Within LDA, CdZnTe2 (P3m1) is found to have a mean atomic volume of 29.6 Å3/atom.

Within PBEsol, a two-dimensional structure of ordered Sn0.5Ge0.5O2 (ε_xx = +1.6%, other strain components zero, x ∥ shortest lattice vector) is found to have a valence band maximum below the vacuum level of 8.37 eV.

trigonal CuSbPBr (P3m1, #156) was studied in MACE-MPA-0+D3(BJ) (machine-learned potential) (remark: without LO-TO splitting), where its maximum zone-center phonon frequency (no LO-TO splitting) equals 232 1/cm.

CoPdSi2 (P21) (+3% uniaxial strain along [010], other dimensions held) was studied in PET-OMat-S (machine-learned potential), where its strain-induced change in total energy equals 7.659 meV/atom and its uniaxial tensile stress (negative in compression) equals 6.040 GPa.

Within PBEsol, rhombohedral ordered AgLiTa1.5Nb0.5O6 (R3, #146) ((0001) biaxial strain, ε = -1.6%) is found to have a (0001) out-of-plane strain of 1.328 %.

Experiment gives unstrained AgGaSe2 (I-42d) a band gap of 1.83 eV. Within PBE, chalcopyrite silver gallium selenide ((001) biaxial strain, ε = +3%) is found to have a calculated direct gap E_g,dir of 0.260 eV.

Within PBE0@PBE, CaSrHf2O6 (Amm2) is found to have a calculated band-gap energy of 6.49 eV.

Nb2CN (I4/mmm) was studied in PET-OMAD-S (machine-learned potential), where its energy per atom referenced to the P4/nmm atomic arrangement equals 0.823 meV/atom.

Within GW (G0W0@PBE), HfPtS2Se2 (P2/m) is found to have a calculated direct gap E_g,dir of 1.316 eV.

orthorhombic potassium rubidium sulfide K5RbS6 (Amm2, #38) ((100) biaxial strain, ε = -4.5%) was studied in PBE, where its strain-induced change in total energy equals 14.67 meV/atom and its mean in-plane normal stress in the tension-positive convention equals -1.629 GPa.

Within PBE, monoclinic Si4GeC3 (Cm, #8) is found to have a density of states N(E) averaged over approximately E_F ± 0.2 eV of 0.137 states/eV per atom.

NaLiY2Se4 (Cm) was studied in r2SCAN, where its average electron effective mass equals 0.47 m_0.

trigonal SnBi2Sb2Te7 (P-3m1, #164) was studied in PBE+D3(BJ), where its K_0 equals 41 GPa.

Measurements on PtTe2 (P-3m1) find a volume of 24.43 Å³/atom (diffraction). moncheite (platinum ditelluride) was studied in optB88-vdW, where its mean atomic volume equals 25.9 Å3/atom.

Experimentally, unstrained Sb2Se3 (Pnma) has a volume of 27.09 Å³/atom (diffraction). Within PBE+D3(BJ), orthorhombic antimony selenide (Pnma, #62) ([010] axis strained uniaxially by +1.5%) is found to have a mean atomic volume of 26.5 Å3/atom.

Experiment gives PdS2 (Pbca) a formation enthalpy of -81.2 kJ/mol (298 K). Within PBE, orthorhombic palladium disulfide (Pbca, #61) (remark: doubtful: it includes the strain energy of another functional's geometry) is found to have a formation energy from the elements of -0.24 eV per atom.

hexagonal ordered Ge0.5Si0.5O2 (P63mc, #186) (P = 5 GPa) was studied in PBEsol, where its volumetric change equals -3.366 %.

Within PBE, cubic perovskite SrNbO3 ((001) biaxial strain, ε = +2.4%) is found to have a mean in-plane normal stress in the tension-positive convention of 7.616 GPa.

Within PET-OMat-S (machine-learned potential), TiMoAl6 (P4/mmm) is found to have a formation energy from the elements of -0.35 eV per atom.

Within SevenNet-l3i5 (machine-learned potential), trigonal Cr4TiCN4 (P3m1, #156) is found to have a formation energy from the elements of -0.58 eV per atom.

Within rSCAN, rhombohedral AuGaNBr (R3m, #160) is found to have a density of states N(E) averaged over approximately E_F ± 0.2 eV of 0.317 states/eV per atom.

Within AM05, CaCdAsI (Pmm2) (at 1 GPa) is found to have a mean atomic volume of 36.6 Å3/atom.

When ZnGeP2 (I-42d) is measured, the smallest direct gap is 2.37 eV (chalcopyrite, 300 K, A transition, pseudodirect material). chalcopyrite-type zinc germanium phosphide was studied in LAK, where its calculated direct gap E_g,dir equals 2.057 eV.

Within PBE, cubic ordered Ge2.5Si0.5N4 (F-43m, #216) ([001] axis strained uniaxially by +1.5%) is found to have an average electron effective mass of 0.39 m_0.

Measurements on unstrained ZrO2 (P21/c) find a band gap of 5.5 eV. polar orthorhombic zirconia (+3% biaxial (100) strain at constant perpendicular cell length) was studied in HSE06@PBE, where its calculated band-gap energy equals 5.66 eV.

Within PBE+D3(BJ), orthorhombic ordered Mo0.75W0.25Se2 (Imm2, #44) ((010) biaxial strain, ε = +3.6%) is found to have a mean atomic volume of 20.9 Å3/atom.

Within PBE, monoclinic MgScGaSnN4 (Pm, #6) ((100) biaxial strain, ε = +2.4%) is found to have a mean atomic volume of 14.1 Å3/atom.

Within r2SCAN, delafossite AgTaN2 (R-3m) (+1% biaxial strain in the (11-20) plane, other dimensions held) is found to have a mean distance to the closest neighbouring atom of 2.110 Å, a d_min(Ag–first shell) of 2.126 Å and a maximum first-shell bond length around silver of 2.126 Å.

In experiments on Ta (Im-3m), the volume is 18.06 Å³/atom (diffraction). Within PBEsol, alpha-tantalum is found to have a mean atomic volume of 17.6 Å3/atom.

Within HSE06@PBE, rhombohedral magnesium cadmium zinc oxide MgCd2Zn3O6 (R3, #146) is found to have a calculated band-gap energy of 2.15 eV.

Within PBE, orthorhombic Sr-Ga-Zn compound SrGa2Zn2 (Imm2, #44) is found to have a crystal density of 5.683 g/cm³, an a of 4.330 Å, a lattice constant b of 4.367 Å, a length of lattice vector c of 11.06 Å and an average first-shell bond length around the Zn site of 2.619 Å.

Within PBE, tetragonal ordered Cd0.8Zn0.2O (I4/mmm, #139) is found to have a min. optical phonon freq. at Γ (imag. as negative) of -154.2 1/cm.